First-principles data

Pb2SeTe (R-3m), at 1 GPa / DFT-PBEsol / calculated Eg 0.34 eV [experiment: PbSe0.5Te0.5 (alloy, Fm-3m) at ambient pressure: band gap 0.3 eV (300 K, optical gap)]
Al4N2AsSb (P-42m) / PET-OMAD-S (machine-learned potential) / formation enthalpy -0.47 eV atom⁻¹